Simulation summary

## ordered CdSe0.5Te0.5 (I-42d), at 0.5 GPa
r2SCAN+SOC results
volume: 32 Å³ per atom

## α-Ga4GeO8
DFT (r2SCAN) results
volume: 11 Å³ per atom
experiment: volume = 10.84 Å³/atom (diffraction)

## BaCaCu4In2 (Pmm2)
DFT (PBEsol) results
volume: 21 Å³ per atom

## Ga2AgZr (P4/mmm), +3% biaxial strain in the (001) plane
SOGGA results
volume: 17 Å³ per atom

## In2AlRbI6 (R3)
PET-MAD-S 1.6 (machine-learned potential) results
volume: 44 Å³ per atom

## Al3B3As4Sb2 (P3m1), -0.75% biaxial strain in the (0001) plane
DFT (PBEsol) results
volume: 19 Å³ per atom

## LaLiS2 (I4_1/amd)
hybrid DFT (HSE06) results
volume: 24 Å³ per atom

## CoMn (Pm-3m)
hybrid DFT (HSE06) results
remark: doubtful
volume: 14 Å³ per atom